DFT results

PBEsol predicts that In₂SiGeO₇ [Cm, monoclinic] (uniaxially strained by -0.8% along [001]) has a lattice constant a of 6.614 Å, a lattice constant b of 8.800 Å, a lattice constant c of 4.810 Å, a density of 5.364 g/cm³, a mean distance to the nearest neighbour of 1.762 Å and a shortest distance from O to its first shell of neighbours of 1.612 Å.
PBE gives InGaScAlO₆ [Cm, monoclinic] ((001) biaxial strain, ε = -0.75%) a lattice constant a of 12.89 Å, a lattice constant b of 3.176 Å, a lattice constant c of 6.033 Å, a density of 4.840 g/cm³, a mean distance to the nearest neighbour of 1.879 Å and a shortest distance from Sc to its first shell of neighbours of 2.041 Å.
r2SCAN predicts that TiPtSiGe [Pmn2₁, orthorhombic] (uniaxially strained by +3% along [100]) has a lattice constant a of 3.706 Å, a lattice constant b of 5.527 Å, a lattice constant c of 6.283 Å, a density of 8.867 g/cm³, a mean distance to the nearest neighbour of 2.554 Å and a shortest distance from Ge to its first shell of neighbours of 2.561 Å.
PBE predicts that TiNbSe2Te2 [Pm] has a lattice constant a of 6.273 Å, a lattice constant b of 3.604 Å, a lattice constant c of 7.108 Å, a density of 5.728 g/cm³, a mean distance to the nearest neighbour of 2.644 Å and a β of the conventional cell of 92.38 °.
PBE gives ScNbO4 [P-4m2] (at 15 GPa) a lattice constant a of 3.448 Å, a lattice constant c of 5.047 Å, a density of 5.587 g/cm³, a mean distance to the nearest neighbour of 1.997 Å, a shortest distance from Sc to its first shell of neighbours of 2.028 Å and a longest distance from Sc to its first shell of neighbours of 2.028 Å.
PBEsol gives Sb [Pm3̄m, cubic] a lattice constant a of 3.063 Å. Experimentally, Sb (Pm-3m) has a = 3.16 Å (diffraction).
PBE gives Fe2Co2Pd3Ni [P2/m] (-0.8% biaxial strain in the (001) plane) a lattice constant a of 4.550 Å, a lattice constant b of 2.623 Å, a lattice constant c of 8.753 Å, a density of 9.795 g/cm³, a mean distance to the nearest neighbour of 2.571 Å and a shortest distance from Co to its first shell of neighbours of 2.541 Å.
PBE predicts that nitratine (NaNO₃) [R3̄c, rhombohedral] (at 6 GPa) has a lattice constant a of 5.024 Å, a lattice constant c of 15.36 Å, a density of 2.523 g/cm³, a mean distance to the nearest neighbour of 1.470 Å, a shortest distance from N to its first shell of neighbours of 1.262 Å and a longest distance from N to its first shell of neighbours of 1.262 Å. Experiment gives NaNO3 (soda niter (calcite type), R-3c) at ambient pressure a = 5.07, c = 16.829 Å (298 K, X-ray diffraction). Experiment gives NaNO3 (trigonal, R-3c) at ambient pressure a density of 2.26 g/cm³ (single crystal).